## zinc-blende InP (space group F-43m)
PBE0 results
static εr: 11.8
expt.: static permittivity 12.6 (zincblende, 300 K)

## LiMnO4P (space group No. 62)
revPBE+D3 results
remark: D3 may have made this false
static εr: 9.8

## fergusonite NbO4Sm
B3LYP results
static εr: 15.7
expt.: static permittivity 17.3 (polycrystal, 95.6% dense, Hakki-Coleman microwave resonator)

## magnesite (MgCO3) (space group R-3c)
PBE0 results
static εr: 6.7
expt.: static permittivity 8.1 (291 K, at 0.2 MHz)

## CdCl2-type NiCl2 (space group R-3m)
PBEsol+U results
remark: on the crystal relaxed again in that, with a U of 6.2 eV on Ni; relaxed again to a c axis 9% longer than its ground state's
static εr: 5.1

## orthorhombic GdO3Sc
PBE results
static εr: 31.3
expt.: static permittivity 23.8 (capacitance at room temperature)

## chalcocyanite (CuO4S)
PBE+D3 results
static εr: 11.8
expt.: static permittivity 10.3 (293 K, anhydrous)

## B1 AgBr
r2SCANh results
static εr: 12.3
expt.: static permittivity 12.5 (298 K)

## orthorhombic CuGeO3
BLYP results
remark: it relaxed far from the starting structure
static εr: 5.9

## columbite MnNb2O6
PBE results
static εr: 29.3
expt.: static permittivity 20.9 (ceramic, at 6.8 GHz)

## tetragonal BaO2 (space group No. 139)
r2SCAN+rVV10 results
static εr: 13.0
expt.: static permittivity 10.7 (C11, at 2 MHz)

## orthorhombic CsPbBr3 (space group Pnma)
r2SCAN+D4 results
static εr: 19.3
expt.: static permittivity 20.5 (MHz dielectric measurement)

## K2Mo2O7 (space group P-1)
HSEsol results
static εr: 10.9
expt.: static permittivity 7.5 (triclinic, ceramic, microwave frequency, sintered at 460 °C)

## zircon-type O4PTb
HSE06+D3 results
static εr: 8.2
expt.: static permittivity 8.5 (ceramic, microwave frequency)

## BaCoF4 (space group No. 36)
PBEsol results
static εr: 13.8

## corundum-type Mg4Nb2O9
HSE06+D3 results
static εr: 12.5
expt.: static permittivity 11 (corundum structure, microwave range)

## distorted inverse spinel CuLiO4V
r2SCAN+U, with HSE06's ε∞ results
static εr: 12.0
expt.: static permittivity 7.4 (single crystal, along a, 2 K, linear background of quasi-static polarisation loops)

## monoclinic Nd2O7Ti2 (space group No. 4)
PBE0 results
static εr: 36.0
expt.: static permittivity 36 (ceramic, at 9.1 GHz)

## rutile-type F2Zn
revPBE results
static εr: 9.2

## ferroelectric LiNbO3
HSE06+D3 results
static εr: 33.6
expt.: static permittivity 28 (single crystal, 298 K, component along modulating field)

## GdFeO3 (space group Pnma)
RPBE results
static εr: 63.4

## BaEr2O5Zn (space group No. 62)
r2SCANh results
static εr: 17.7
expt.: static permittivity 16.3 (ceramic, at 9.9 GHz)

## NdO4P (space group No. 14)
BLYP results
static εr: 12.4
expt.: static permittivity 10.3 (ceramic, microwave frequency)

## CdGeP2 chalcopyrite
revPBE results
static εr: 15.7
expt.: static permittivity 12.02 (chalcopyrite)